Within PBE, LiPd intermetallic (P-6m2) (+1.5% (10-10) biaxial strain) is found to have a density of states within about 0.2 eV of the Fermi level of 0.333 states/eV per atom, a mean Fermi velocity of 7.242 10⁵ m/s, an energy relative to the unstrained cell of 2.403 meV/atom and a mean in-plane stress, positive in tension of 1.908 GPa.
ordered W0.5Mo0.5Te2 (P-6m2) (under 4.5 GPa pressure) was studied in rev-vdW-DF2, where its mean electron effective mass equals 0.38 m_e.
Within LDA, C5 Pb1 Si5 Sn1 (P3m1) (remark: doubtful: it includes the strain energy of another functional's geometry) is found to have a formation energy of -0.08 eV/atom.
A freestanding sheet of ordered Hf0.5Ti0.5SSe was studied in PBE, where its lattice constant a equals 3.601 Å, its lattice constant b equals 6.230 Å, its mean distance to the nearest neighbour equals 2.509 Å, its height between the outermost atoms equals 3.028 Å, its shortest distance from Se to its first shell of neighbours equals 2.575 Å and its longest distance from Se to its first shell of neighbours equals 2.684 Å.
BaPbZr2O6 (barium lead zirconium oxide) (P4/mmm) was studied in HSE06@PBE, where its computed smallest direct gap equals 4.964 eV.
Ge1 Pt6 Si2 (P-6) (+3% (0001) biaxial strain) was studied in rSCAN, where its density of states within about 0.2 eV of the Fermi level equals 0.185 states/eV per atom.
Within r²SCAN, GaSb (gallium antimonide) (Pa-3) (under 2 GPa pressure) is found to have a density of 6.215 g/cm³, a mean distance to the nearest neighbour of 2.616 Å and a shortest distance from Ga to another atom of 2.616 Å. When GaSb (F-43m) at ambient pressure is measured, the density is 5.61 g/cm³ (300 K).
Within PET-OMAD-S+D3(BJ) (machine-learned potential), Br2 I2 In1 Li1 (P2/m) (+2% (100) biaxial strain) is found to have a volume of 29.1 Å³/atom.
Within PBE, C1 Si9 (I-4) is found to have a bulk modulus of 104 GPa.
Within PBE+D3(BJ), ordered SnS0.4Se1.6 (P-3m1) (remark: doubtful) is found to have a volume of 24.8 Å³/atom.
Within PBE+D3(BJ), ordered Ba0.5Ca0.5O (R-3m) is found to have a formation energy of -2.11 eV/atom.
rutile MgF2 (P4_2/mnm) was studied in GW (G0W0 from PBE), where its computed band gap equals 11.50 eV. In experiments on MgF2 (P42/mnm), the band gap is 12.4 eV (reflectance).